DFT results

At the r2SCAN0 level, Th3P4-type La3S4 shows a net spin moment of 0.0 μ_B/atom.
In experiments on TlGaSe2 (C2/c), a = 10.772, b = 10.771, c = 15.636 Å (monoclinic layered, literature crystal structure, on the paper's own axes). At the vdW-DF-cx level, monoclinic TlGaSe2 (C2/c) (remark: it relaxed far from the starting structure) shows a lattice parameter a of 10.754 Å, a lattice parameter b of 10.751 Å, a c-axis length of 15.587 Å and a unit cell parameter beta of 103.82 degrees.
In the lab, MgO (Fm-3m) shows a C44 of 148 GPa (periclase, single crystal, 298 K). According to DFT-LDA, MgO has a stiffness matrix element C33 of 326 GPa, a stiffness matrix element C44 of 153 GPa and a stiffness matrix element C66 of 153 GPa.
Experimentally, MoSe2 (P63/mmc) has an electronic permittivity of 17.1 (2H, in the basal plane, infrared reflectivity). According to HSE06 hybrid DFT, 2H-MoSe2 (P63/mmc) has an ion-clamped dielectric constant of 10.6.
When Mg2Si (Fm-3m) is measured, the volume is 21.34 Å³/atom (diffraction). At the PET-OMat (a learned potential that was trained on PBE), at its own relaxed structure and not DFT's level, Mg2Si (Fm-3m) shows an average volume per atom of 22 Å³ per atom.
According to r2SCANh, columbite-type NiNb2O6 has a local spin moment on Ni of 1.70 μB.
Measurements on Ba2BiInSe5 (Cmc21) find a volume of 30.29 Å³/atom (293 K, diffraction). At the BEEF-vdW level, Ba2BiInSe5 (Cmc2_1) shows an average volume per atom of 32 Å³ per atom.
When TiO2 (I41/amd) is measured, the volume is 11.36 Å³/atom (diffraction). According to GGA-PBE, anatase TiO2 (I41/amd) has an average volume per atom of 12 Å³ per atom.
As measured, Na3Sn2ClF6 (R-3c) has a = 5.741, c = 43.503 Å (296 K, X-ray diffraction). According to r2SCAN+rVV10, Na3Sn2ClF6 (R-3c) has a lattice parameter a of 5.672 Å and a c-axis length of 42.277 Å.
In experiments on YbAs (Fm-3m), the volume is 23.12 Å³/atom (diffraction). According to r2SCAN0, rock salt YbAs has an average volume per atom of 25 Å³ per atom.
At the r2SCAN meta-GGA level, Pb3BiV3O12 (Cc) shows a calculated E_g (direct) of 2.97 eV.
According to vdW-DF2, CeB4 (P4/mbm) has a net spin moment of 0.1 μ_B/atom.
When PtHg2 (P4/mmm) is measured, a = 4.687, c = 2.913 Å (diffraction). According to optB88-vdW, PtHg2 (P4/mmm) has a lattice parameter a of 4.811 Å and a c-axis length of 2.987 Å.
When ZnCO3 (R-3c) is measured, the volume is 9.39 Å³/atom (diffraction). At the PBEsol, at 300 K with vibrations, on the crystal relaxed again in that level, calcite-type ZnCO3 shows an average volume per atom of 9 Å³ per atom.
In experiments on MgMoO4 (C2/m), the band gap is 4.97 eV (single crystal, optical absorption edge). At the r2SCAN0 level, wolframite-type MgMoO4 (P2/c) shows a calculated band-gap energy of 5.2 eV.
Measurements on Li2IrO3 (C2/m) find a band gap of 0.34 eV (optical conductivity onset). At the PBE0 level, alpha-Li2IrO3 shows a calculated E_g (direct) of 2.36 eV.
In experiments on AsI3 (R-3), the formation enthalpy is -58.2 kJ/mol (D0_5, trigonal, 298 K). At the HSE06 hybrid DFT level, AsI3 (R-3) shows a ΔE_f of -0.2 eV/atom.
At the r2SCAN+rVV10 level, CaIrO3 (Cmcm) shows a cohesive energy of 5.62 eV/atom.
At the BLYP level, orthorhombic Al2W3O12 shows a bulk elastic modulus of 71 GPa.
At the DFT-LDA level, LiV3O8 (P21/m) shows a ΔE_f of -2.6 eV/atom.
In experiments on BeSO4 (I-4), a = 4.49, c = 6.9 Å (diffraction). At the vdW-DF3-opt2 level, alpha-BeSO4 shows a lattice parameter a of 4.454 Å and a c-axis length of 6.941 Å.
As measured, HgSe (F-43m) has a formation enthalpy of -0.304 eV/atom (sphalerite). At the PBE+D3 level, zinc-blende HgSe (F-43m) shows a ΔE_f of -0.2 eV/atom.
Experiment gives Mn2B (I4/mcm) a volume of 9.29 Å³/atom (diffraction). According to DFT-LDA, CuAl2-type Mn2B has an average volume per atom of 8 Å³ per atom.
When BaIn2O4 (P21/c) is measured, the band gap is 2.8 eV (monoclinic, powder, diffuse reflectance). According to r2SCANh, BaIn2O4 (P2_1/c) (at the r2SCAN geometry) has a calculated band-gap energy of 2.6 eV.
In the lab, GdScO3 (Pnma) shows a = 5.745, b = 7.929, c = 5.481 Å (diffraction, on the paper's own axes). According to AM05, perovskite GdScO3 has a lattice parameter a of 5.719 Å, a lattice parameter b of 7.919 Å and a c-axis length of 5.452 Å.
At the r2SCAN0 level, BaTiSi3O9 (P-6c2) shows a calculated band-gap energy of 6.3 eV.
Experiment gives NbAu2 (P6/mmm) a volume of 16.69 Å³/atom (diffraction). According to LAK, NbAu2 (P6/mmm) has an average volume per atom of 18 Å³ per atom.
According to SCAN, YbB6 (Pm-3m) has a net spin moment of 0.0 μ_B/atom.
Experimentally, Fe2TiO4 (spinel, Fd-3m) has a saturation moment per atom of 0.0514 μB. At the AM05 level, inverse spinel Fe2TiO4 (Imma) shows a net spin moment of 0.0 μ_B/atom.
Experimentally, MnV2O4 (Fd-3m) has an ordered moment of 4.2 μB (for Mn, roughly, at 5 K, by neutron diffraction, on a powder) and an ordered moment of 1.3 μB (for V, roughly, at 5 K, by neutron diffraction, on a powder). At the r2SCAN+rVV10 level, MnV2O4 (Fd-3m) shows a local spin moment on Mn of 3.86 μB and a local spin moment on V of 1.51 μB.
According to PBE+D3, B2 CoAl has a net spin moment of 0.0 μ_B/atom.
In experiments on TiSe2 (P-3m1), the C33 is 39 GPa (trigonal, single crystal, inelastic neutron scattering), the C44 is 14.3 GPa and the C66 is 39 GPa (trigonal, single crystal, inelastic neutron scattering). According to optB86b-vdW, 1T-TiSe2 (P-3m1) has a stiffness matrix element C33 of 42.8 GPa, a stiffness matrix element C44 of 16.7 GPa and a stiffness matrix element C66 of 43.7 GPa.